Computed values

With r2SCAN, we obtain for orthorhombic ordered Hf0.75Ti0.25Ir (Imm2) a computed energy band gap of 0.0 eV.
With TPSSh, we obtain for monoclinic InGaSTe2 (Cc) (under biaxial strain of -1.5% in the (001) plane, other dimensions fixed) a computed energy band gap of 2.0 eV.
Calculations on In4Se5S (Cm) (+2.4% uniaxial strain along [010]) with r2SCANh yield a computed energy band gap of 1.2 eV.
Calculations on trigonal InAl2As2Sb (P3m1) with PBEsol0 yield a computed energy band gap of 1.6 eV.
Calculations on rhombohedral calcium indium tin oxide CaIn2SnO6 (R3) (at p = 9 GPa) with HSE06 yield a computed energy band gap of 3.7 eV.
With rSCAN, we obtain for hexagonal intermetallic LaIr (P6_3/mmc) a computed energy band gap of 0.0 eV.
With HISS, we obtain for tetragonal intermetallic MnFeZn4 (P4/mmm) (ε_[100] = +1.6%, uniaxial) a computed energy band gap of 0.0 eV.
Calculations on rhombohedral ordered MgSn0.5Si0.5O3 (R3) with HSE06 yield a computed energy band gap of 5.4 eV.
With r2SCAN+rVV10, we obtain for rhombohedral ordered Ge0.4Si0.6 (R-3m) a computed energy band gap of 0.7 eV.
With HSE06, we obtain for tetragonal intermetallic ZrTa (P4/nmm) a computed energy band gap of 0.0 eV.
With LDA, we obtain for tetragonal double perovskite Sr2CdWO6 (at p = 6 GPa) a computed energy band gap of 2.9 eV.
With PBEsol, we obtain for Li2ScTlS2Se2 (P1) (-2.25% uniaxial strain along [010], other dimensions held) a computed energy band gap of 1.5 eV.
Measurements on Ga0.75Al0.25N (alloy) find an optical gap of 4.2 eV (film, nanostructure, 10 K, approximate absorption edge, waveguide layer in GaN quantum dot heterostructure, photoluminescence excitation). Calculations on tetragonal ordered Ga0.75Al0.25N (I-42m) with TASK yield a computed energy band gap of 3.6 eV.
Calculations on tetragonal Ti4Cr4C3N (I4mm) with LDA yield a computed energy band gap of 0.0 eV.
With r2SCAN, we obtain for tetragonal intermetallic Y4RuAg3 (P4/mmm) a computed energy band gap of 0.0 eV.
With HSE06, we obtain for hexagonal intermetallic SrNi2In3 (P6/mmm) a computed energy band gap of 0.0 eV.
In experiments on PbSe (Fm-3m), the band gap is 0.28 eV (cubic). Calculations on rock-salt PbSe (Fm-3m) with GW (G0W0@HSE06) yield a computed energy band gap of 0.9 eV.
Calculations on Cu4Sn (I4/m) with optB86b-vdW yield a computed energy band gap of 0.0 eV.
With HSE12s, we obtain for tetragonal intermetallic SrMgZrPt2 (I-4m2) (lattice parameters set to SrMgTiPt2 values) a computed energy band gap of 0.0 eV.
Calculations on trigonal AlBP2 (P3m1) (ε_[11-20] = +2%, uniaxial) with HSE06 yield a computed energy band gap of 1.1 eV.
With HSE06, we obtain for trigonal hafnium titanium vanadium nitride HfTiVN3 (P3m1) a computed energy band gap of 0.0 eV.
Calculations on triclinic ordered GaAlTe0.5S1.5Se (P1) with MGGAC yield a computed energy band gap of 2.8 eV.
Calculations on tetragonal zirconium germanide Zr2Ge (I4/mcm) with mBEEF yield a computed energy band gap of 0.0 eV.
With HSE06, we obtain for hexagonal intermetallic Ti4GaSn (P-6m2) (-1.5% (11-20) biaxial strain) a computed energy band gap of 0.0 eV.
Calculations on tetragonal VZrCN (I4_1md) with r2SCAN yield a computed energy band gap of 0.0 eV.
Calculations on CuSiBiS (R3m) with PBEsol yield a computed energy band gap of 0.0 eV.
Calculations on rhombohedral ordered AlP0.2Sb0.8 (R3m) (at p = 3 GPa) with HSE06 yield a computed energy band gap of 1.0 eV.
In experiments on GaAlO3 (alloy, R-3c), the band gap is 6.45 eV (film, XPS energy-loss onset). With HLE17, we obtain for orthorhombic gallium aluminum oxide GaAlO3 (Pmn2_1) a computed energy band gap of 3.5 eV.
Calculations on rhombohedral zirconium molybdenum vanadium nitride ZrMo4VN6 (R3) with HISS yield a computed energy band gap of 0.0 eV.
With WC, we obtain for tetragonal Ba2AsCl (P4/mmm) a computed energy band gap of 0.0 eV.
With HSE06, we obtain for tetragonal Cu3AsTe4 (I-42m) (ε_[100] = +1%, uniaxial) a computed energy band gap of 0.0 eV.
Calculations on rhombohedral erbium scandium oxide ErScO2 (R-3m) with PBEsol yield a computed energy band gap of 0.0 eV.